DFT results

Ta2Se5 (Pmmn) was studied in r2SCAN+D3(BJ), where its crystallographic density Dx equals 5.628 g/cc, its ⟨dNN⟩ equals 2.378 Å, its lattice constant a equals 4.725 Å, its lattice constant b equals 15.21 Å, its unit cell dimension c equals 6.216 Å and its average distance from the Ta site to its 5 nearest neighbors equals 2.507 Å.
Within MVS, PdCuAu6 (I4/mmm) is found to have an average DOS within approximately ±0.2 eV of the Fermi level of 0.298 states/eV per atom.
Within PBEsol, CmPd3 (Pm-3m) (-1.5% uniaxial deformation along [110]) is found to have a crystallographic density Dx of 13.83 g/cc, a ⟨dNN⟩ of 2.848 Å, a d_min(Pd–first shell) of 2.848 Å, a distance from Pd to its farthest first-shell neighbor of 2.896 Å and a mean transverse normal strain of 0.478 %.
Ta2MoOs (Fm-3m) (under biaxial strain of +1.5% in the (111) plane) was studied in LDA, where its average DOS within approximately ±0.2 eV of the Fermi level equals 0.285 states/eV per atom and its Fermi velocity averaged over the Fermi surface equals 4.681 10⁵ m/s.
In2Al4As5Bi (P3m1) (-0.75% biaxial strain in the (0001) plane) was studied in PBEsol, where its cell volume per atom equals 26 Å^3/atom.
Within MACE-MPA-0 (machine-learned potential), AlPb2TaO6 (Fm-3m) is found to have an arithmetic mean of the Voigt and Reuss shear moduli of 80.39 GPa, a Young's modulus (Voigt–Reuss–Hill average) of 207.7 GPa, an isotropic Poisson ratio (VRH) of 0.292, a speed of sound (longitudinal, polycrystalline) of 5.362 km/s, a shear sound speed (polycrystalline) of 2.908 km/s and a Debye temperature derived from elastic moduli of 415.7 K.
L12 TiPd3 (-3.6% uniaxial deformation along [111]) was studied in MACE-MPA-0 (machine-learned potential), where its cell volume per atom equals 15 Å^3/atom. In the lab, unstrained TiPd3 (Pm-3m) shows a volume of 13.94 Å³/atom (diffraction).
Within HSE12, Ti5Al2C3 MAX phase (under biaxial strain of -1% in the (11-20) plane) is found to have an average DOS within approximately ±0.2 eV of the Fermi level of 0.206 states/eV per atom.
Within PBEsol, BaGa2B2S7 (R32) (remark: without LO-TO splitting) is found to have an ω_max(Γ) of 845 1/cm.
Within HSE06, Fe7GaAl4 (P-3m1) is found to have a cell volume per atom of 13 Å^3/atom.
ordered In0.75Ga0.25As0.5Sb0.5 (Amm2) (under biaxial strain of +1% in the (010) plane) was studied in AM05, where its calculated electronic band gap equals 0.0 eV.
Within HSE06, ordered Cs0.5K0.5CaAs (P4mm) is found to have a calculated electronic band gap of 1.9 eV.
Within PBEsol, BaCaSr2Zn2Bi4 (Cm) (+1.5% biaxial strain in the (001) plane) is found to have a cell volume per atom of 33 Å^3/atom.
Within PBEsol, MoSbF6 (R-3) is found to have a heat of formation of -2.2 eV per atom.
Within RPA@r2SCAN, KInSe2 (R-3m) (remark: doubtful: it includes the strain energy of another functional's geometry) is found to have a heat of formation of -1.0 eV per atom.
Within SevenNet-l3i5 (machine-learned potential), ordered Hf1.5Ti0.5CSe (P-3m1) is found to have a wavenumber of the lowest-lying optical phonon at the Brillouin zone centre (negative if imaginary) of 33.63 1/cm.